Simulation summary

CsCl2 (cesium chloride) (I4/mmm), uniaxial ε_[100] = -1.5%, ε_⊥ = 0
functional: optB88-vdW
energy relative to the unstrained structure: 0.599 meV atom⁻¹
tension-positive uniaxial stress: -0.343 GPa

LiInO2 (lithium indium oxide) (I-42d)
functional: HSE
theoretical band gap: 3.11 eV
expt.: LiInO2 (I41/amd): optical gap 4.0 eV (from a Tauc plot, at an unstated temperature, by diffuse reflectance, on a powder)

Y2OSeF2 (R-3m)
functional: GW (G0W0@r2SCAN)
theoretical band gap: 4.35 eV

Ag5BiF8 (silver bismuth fluoride) (C2/m)
functional: r²SCAN
unit cell dimension a: 9.687 Å
cell length b: 7.585 Å
c-axis lattice parameter: 7.366 Å
crystal density: 6.596 g/cm3
mean nearest-neighbor separation: 2.317 Å
lattice parameter β (conventional cell): 123.1 °

InAl7N5AsP2 (Pm), -1% uniaxial strain parallel to [010]
functional: r²SCAN
unit cell dimension a: 6.026 Å
cell length b: 3.417 Å
c-axis lattice parameter: 11.22 Å
crystal density: 3.671 g/cm3
mean nearest-neighbor separation: 2.013 Å
shortest P nearest-neighbour distance: 2.229 Å

Cs2CdH4 (I4/mmm)
functional: GGA-PBEsol
theoretical band gap: 1.63 eV

Al-La-Y compound AlLa2Y (I-4m2)
functional: GGA-PBEsol
volume: 28.0 Å³/atom

InAlSe2 (Pnma)
functional: GGA-PBEsol
E_f: -0.57 eV/atom

LaIr2B2N (I4/mmm)
functional: GGA-PBEsol
elastic modulus C33: 360.4 GPa
elastic modulus C44: 90.96 GPa
intraband plasma frequency ω_p (isotropic average): 3.787 eV
intraband plasma frequency ω_p (E ∥ ab): 3.724 eV
Drude plasma frequency for light polarized along c: 3.910 eV
direction-averaged ρλ: 21.52 10⁻¹⁶ Ω m²

Cs-Sr-Cd-Bi compound Cs2SrCdBi2 (P-4m2)
functional: HSE12
theoretical band gap: 0.81 eV

Ca4AgAs (P2/m)
functional: rVV10
crystal density: 2.784 g/cm3
mean nearest-neighbor separation: 2.945 Å
unit cell dimension a: 7.072 Å
cell length b: 4.280 Å
c-axis lattice parameter: 7.160 Å
lattice parameter β (conventional cell): 109.2 °

NbSiSb (P4/nmm)
functional: BLYP
density of states within about 0.2 eV of the Fermi energy: 0.233 states/eV per atom

MoNi4 (I4/m), -1.5% biaxial strain in the (001) plane
functional: GGA-PBEsol
remark: without LO-TO splitting
highest phonon wavenumber at q = 0 (without LO–TO splitting): 277 cm^-1

La-Au-Ga compound La3AuGa2 (P4/mmm)
functional: r²SCAN
volume: 26.9 Å³/atom

RbO3Br (R3m)
functional: r²SCAN
unit cell dimension a: 6.198 Å
c-axis lattice parameter: 8.061 Å
crystal density: 3.964 g/cm3
mean nearest-neighbor separation: 1.950 Å
expt.: a = 6.218, c = 8.099 Å

Be2TeO (P-4m2)
functional: RPA@r2SCAN
remark: doubtful: the cell and its end members may not have kept one structure
ΔE_mix vs. F-43m BeTe and F-43m BeO: 759.5 meV atom⁻¹